{"formula": "Ag2CoSn", "sg": "Pm", "xc": "GGA-PBEsol", "volume [Å³/atom]": 16}
{"formula": "ordered Sc0.25Al0.25In0.5N", "sg": "P2/m", "case": "periodic 1/1 multilayer", "xc": "PET-OMat-S (machine-learned potential)", "volume [Å³/atom]": 12}
{"formula": "Li2MgAg", "sg": "P4/mmm", "case": "1 + 1 superlattice", "xc": "GGA-PBE", "volume [Å³/atom]": 18}
{"formula": "Ag2InSn", "sg": "P2/c", "case": "periodic 4/4 multilayer", "xc": "PET-OMat-S (machine-learned potential)", "volume [Å³/atom]": 22}
{"formula": "ordered CdS0.5Se0.5", "sg": "P3m1", "xc": "PET-MAD-S 1.6 (machine-learned potential)", "volume [Å³/atom]": 27}
{"formula": "ordered BaSn0.5Ge0.5O3", "sg": "P4/mmm", "case": "periodic 1/1 multilayer", "xc": "rigid-ion Morse (force field)", "volume [Å³/atom]": 13}
{"formula": "TaMo2", "sg": "Fmmm", "xc": "r²SCAN", "volume [Å³/atom]": 16}
{"formula": "Ta", "sg": "Im-3m", "xc": "GGA-PBEsol", "volume [Å³/atom]": 18, "measured": "volume 18.06 Å³/atom (diffraction)"}
{"formula": "ordered Sc0.5In0.5BN2", "sg": "P3m1", "case": "periodic 1/1 multilayer", "xc": "PET-OMAD-S (machine-learned potential)", "volume [Å³/atom]": 10}
{"formula": "ordered Y3Al0.5Ga0.5C", "sg": "Fm-3m", "case": "periodic 1/1 multilayer", "xc": "LDA", "volume [Å³/atom]": 22}
{"formula": "TiW2", "sg": "Fmmm", "xc": "GGA-PBEsol", "volume [Å³/atom]": 16}
{"formula": "AlGaAs2", "sg": "P3m1", "case": "3 + 3 superlattice", "xc": "GGA-PBEsol", "remark": "doubtful", "volume [Å³/atom]": 23}
{"formula": "ordered Al0.5Ga0.5P", "sg": "P3m1", "case": "periodic 4/4 multilayer", "xc": "PET-OMat-S (machine-learned potential)", "volume [Å³/atom]": 21}
{"formula": "arsenic sulfoiodide", "sg": "Pnma", "xc": "vdW-DF-cx", "volume [Å³/atom]": 26}
{"formula": "InAlP2", "sg": "Pmc21", "xc": "CHGNet 0.3.0 (machine-learned potential)", "volume [Å³/atom]": 23}
{"formula": "NbMoS4", "sg": "P-6m2", "xc": "GFN1-xTB (tight binding)", "volume [Å³/atom]": 17}